Simulation summary

SnBi$_2$Se$_2$Te$_2$ [#160], -1.6% (0001) biaxial strain by rVV10 -> lowest optical phonon at the zone centre (negative if imaginary) 30.25 cm⁻¹
CaMgZnAl [#216], 3 GPa by r²SCAN (remark: without LO-TO splitting) -> highest zone-center phonon frequency 281 cm-1
BeCd$_4$SeTe$_4$ [#160] by r²SCAN -> lowest optical phonon at the zone centre (negative if imaginary) 22.18 cm⁻¹
Cd$_3$Pt$_6$CoNi$_2$ [#12] by MACE-MPA-0 (machine-learned potential) -> lowest optical phonon at the zone centre (negative if imaginary) 36.23 cm⁻¹
HfAuCu [#129], lattice parameters set to HfPdCu values by r²SCAN -> density of states within about 0.2 eV of the Fermi level 0.432 states/eV per atom, Drude plasma energy (mean over directions) 3.021 eV, Drude plasma energy (in the basal plane) 3.386 eV, Drude plasma energy (along c) 2.107 eV, resistivity times mean free path, ρλ (mean over directions) 22.73 10⁻¹⁶ Ω m², resistivity times mean free path, ρλ (in the basal plane) 18.29 10⁻¹⁶ Ω m²
Ti$_2$SnN [#166] by GGA-PBEsol (remark: without LO-TO splitting) -> highest zone-center phonon frequency 609 cm-1
Cd$_3$PBrI$_2$ [#6], +0.75% [010] uniaxial strain by r²SCAN -> lowest optical phonon at the zone centre (negative if imaginary) 23.62 cm⁻¹, mean electronic relative permittivity 4.834, long-wavelength refractive index (mean over directions) 2.199
GaAl$_4$Sb$_5$ [#119] by HSE -> computed band gap 1.51 eV; vs measured: Al0.8Ga0.2Sb (alloy, F-43m): band gap = 1.49 eV (300 K, cast ingot, p-type 8.6e17 to 2.8e18 cm-3, optical)
VCuAl$_2$ [#123] by r²SCAN -> density 5.209 g/cm³, mean distance to the nearest neighbour 2.638 Å, lattice constant a 3.869 Å, lattice constant c 3.587 Å, mean distance from the Cu site to its 12 nearest neighbours 2.671 Å
Ga2AlAsSe2S [Cm] by HSE -> mean distance from Se to its 2 nearest neighbours 2.451 Å, mean distance from S to its 2 nearest neighbours 2.200 Å
CdBe$_4$S$_2$Se$_3$ [#160] by r²SCAN -> computed band gap 2.67 eV
strontium carbonate [#160], +2% [1-100] uniaxial strain by r²SCAN -> lattice constant a 5.204 Å, lattice constant c 8.341 Å, density 3.806 g/cm³, mean distance to the nearest neighbour 1.538 Å, shortest distance from Sr to its first shell of neighbours 2.548 Å, longest distance from Sr to its first shell of neighbours 2.758 Å; vs measured: unstrained SrCO3 (strontianite, Pnma): density = 3.8 g/cm³ (specific gravity of mineral)
InGa$_3$N$_4$ [#156] by r²SCAN -> lowest optical phonon at the zone centre (negative if imaginary) 78.65 cm⁻¹, mean lattice thermal conductivity at 300 K 85.44 W/(m K), lattice thermal conductivity across the c axis at 300 K 99.53 W/(m K), mean lattice thermal conductivity at 300 K with a single isotope of each element 96.29 W/(m K); vs measured: In0.25Ga0.75N (alloy, P63mc): thermal conductivity = 2.8 W/(m K) (film, 608 nm, 295 K, time-domain thermoreflectance)
Hg$_2$Pb$_2$AsP$_2$Sb [#5] by HSE03 -> computed band gap 0.00 eV
Pb2MnI6 [P-31m] by HLE17 -> hole mass (harmonic mean over directions) 0.773 m_e, largest spin moment on one atom 4.560 μB
CsLi$_2$As [#166] by MACE-MPA-0 (machine-learned potential) -> bulk modulus 23 GPa
Zn$_3$Y [#221] by GGA-PBEsol -> volume 18.4 Å³/atom; vs measured: Zn3Y (Pnma): volume = 18.62 Å³/atom (diffraction)
Ti$_2$S [#164] by r²SCAN -> elastic Debye temperature 486.7 K
lithium peroxide [#12], -2.4% [010] uniaxial strain by GAM -> volume 9.2 Å³/atom; vs measured: unstrained LiO (P63/mmc): volume = 8.47 Å³/atom (diffraction)
Ta$_2$Si$_3$Ge$_5$ [#160] by PET-OMat-S (machine-learned potential) -> formation energy 0.47 eV/atom
RbNaAu4P2 [I-4] by r²SCAN -> mean electron effective mass 0.35 m_e
Li3BN2 [P42/mnm] by DD-RSH-CAM -> computed band gap 5.75 eV
SrCa$_3$S$_4$ [#123], +0.75% [110] uniaxial strain by r2SCAN+D3(BJ) (remark: without LO-TO splitting) -> highest zone-center phonon frequency 297 cm-1
PbHg$_3$TeSe$_3$ [#8] by GGA-PBEsol (remark: without LO-TO splitting) -> highest zone-center phonon frequency 179 cm-1
Ag$_2$CdSnS$_3$Se [#8] by HSE -> formation energy -0.45 eV/atom
Au$_2$NiAg$_3$In$_2$ [#21] by r²SCAN -> formation energy -0.06 eV/atom
IrPt [#221] by DFT-LDA (remark: without LO-TO splitting) -> highest zone-center phonon frequency 142 cm-1
SrAuP [#187] by GGA-PBEsol -> lowest optical phonon at the zone centre (negative if imaginary) 94.98 cm⁻¹
BaLaSi$_2$Ge$_2$ [#164] by SCAN+rVV10 -> density of states within about 0.2 eV of the Fermi level 0.446 states/eV per atom
ScInS$_2$ [#166] by RPA@r2SCAN -> formation energy -1.58 eV/atom
YSc$_2$S$_3$ [#164] by GGA-PBEsol -> formation energy -2.05 eV/atom
cubic perovskite PbMoO$_3$ [#221] by PET-OMat-S (machine-learned potential) -> volume 13.7 Å³/atom